Calculated properties

Compound & Space group & Case & Method & Remark & Volume [Å³ per atom] & experiment \\
\hline
Hf$_{2}$TaNbN$_{4}$ & Pmm2 & - & optB88-vdW & - & 11.2 & - \\
zircon-type LuPO$_{4}$ & - & - & PET-OMAD-S (machine-learned potential) & - & 11.7 & volume 11.44 Å³/atom (298 K, diffraction) \\
Ca2AgSn & Amm2 & +2.4% biaxial strain in the (100) plane & revPBE & - & 30.3 & - \\
stannite-type Cu$_{2}$ZnSnS$_{4}$ & - & - & MACE-MPA-0+D3(BJ) (machine-learned potential) & - & 19.6 & Cu2ZnSnS4 (I-4): volume 20.02 Å³/atom (293 K, diffraction) \\
AgAl & P$\bar{6}$m2 & -1% biaxial strain in the (0001) plane & DFT (PBEsol) & - & 16.0 & unstrained AgAl (R-3m): volume 17.18 Å³/atom (diffraction) \\
Sn$_{5}$C$_{4}$Ge & Imm2 & - & DFT (PBEsol) & - & 17.9 & - \\
MnCoC$_{2}$O$_{6}$ & R$\bar{3}$ & - & PET-OMat-S (machine-learned potential) & - & 10.2 & - \\
anatase HfO2 & I41/amd & - & SevenNet-0 (machine-learned potential) & - & 14.2 & HfO2 (P21/c): volume 11.53 Å³/atom (diffraction) \\
Ir & Fd$\bar{3}$m & - & PET-OMat-S (machine-learned potential) & - & 15.6 & Ir (Fm-3m): volume 14.15 Å³/atom (diffraction) \\
NbW2C2N & P3m1 & +2% biaxial strain in the (0001) plane & PET-OMat-S (machine-learned potential) & - & 11.1 & - \\
ZnCd$_{5}$Te$_{6}$ & P31m & - & DFT (r2SCAN) & - & 34.1 & - \\
half-Heusler LuAuSn & - & +1.6% uniaxial strain along [001] & DFT (PBE) & - & 24.6 & unstrained LuAuSn (F-43m): volume 23.58 Å³/atom (diffraction) \\
Zn$_{2}$SSe & P3m1 & +1.6% biaxial strain in the (0001) plane & Stillinger-Weber (force field) & - & 21.7 & - \\
TaWN$_{2}$ & Pmm2 & +1.5% biaxial strain in the (100) plane & DFT (PBE) & - & 10.8 & - \\
TaNbO$_{4}$ & Pmmm & +2.4% uniaxial strain along [010] & DFT (r2SCAN) & - & 12.0 & - \\
VBC & P$\bar{6}$m2 & +2.4% biaxial strain in the (11-20) plane & DFT-LDA & - & 7.5 & - \\
W$_{3}$MoO$_{12}$ & P4 & -2% biaxial strain in the (100) plane & DFT (PBEsol) & - & 13.0 & - \\
CdHgZnTe$_{3}$ & Imm2 & +1.5% biaxial strain in the (001) plane & DFT (PBEsol) & - & 32.3 & - \\
InGaN$_{2}$ & P6$_{3}$mc & at 2 GPa & SevenNet-0 (machine-learned potential) & - & 12.9 & - \\
La3FeAl2O9 & P4/mmm & +1% uniaxial strain along [001] & DFT (PBEsol) & - & 11.0 & - \\
MnFe$_{2}$Co & R$\bar{3}$m & - & MEAM (force field) & - & 11.8 & - \\
Ti$_{2}$Ni & Fd$\bar{3}$m & at 3 GPa & DFT (PBEsol) & doubtful: the cell may not be fully relaxed & 14.1 & Ti2Ni (Fd-3m) at ambient pressure: volume 14.94 Å³/atom (diffraction) \\
Pd$_{3}$Zn$_{3}$SnGe & Pm & - & DFT (PBEsol) & - & 15.3 & - \\
SnTiO3 & Amm2 & at 2.5 GPa & DFT (PBEsol) & - & 12.1 & - \\
Li3LaBi2 & P-3m1 & -2% biaxial strain in the (0001) plane & PET-OMat-S (machine-learned potential) & - & 24.0 & unstrained Li3LaBi2 (P-3m1): volume 24.06 Å³/atom (200 K, diffraction) \\
BiPSe$_{4}$ & Cmcm & - & DFT (PBEsol) & - & 28.8 & - \\
MgPdTe4 & P21/c & +1% biaxial strain in the (010) plane & DFT (PBE) & - & 28.8 & - \\
TiTeO$_{4}$ & Cmmm & - & PET-MAD-S 1.6+D3(BJ) (machine-learned potential) & - & 12.1 & - \\
ZrNbSi$_{2}$ & Immm & - & DFT (PBEsol) & - & 16.5 & - \\
Mo$_{2}$Ru$_{2}$CP$_{3}$ & P3m1 & - & DFT (PBE) & - & 13.3 & - \\
Ga$_{3}$InP$_{3}$Sb & Pmm2 & - & DFT-LDA & - & 22.7 & - \\
AgInSn & F$\bar{4}$3m & - & PBE+D3(BJ) & - & 25.8 & - \\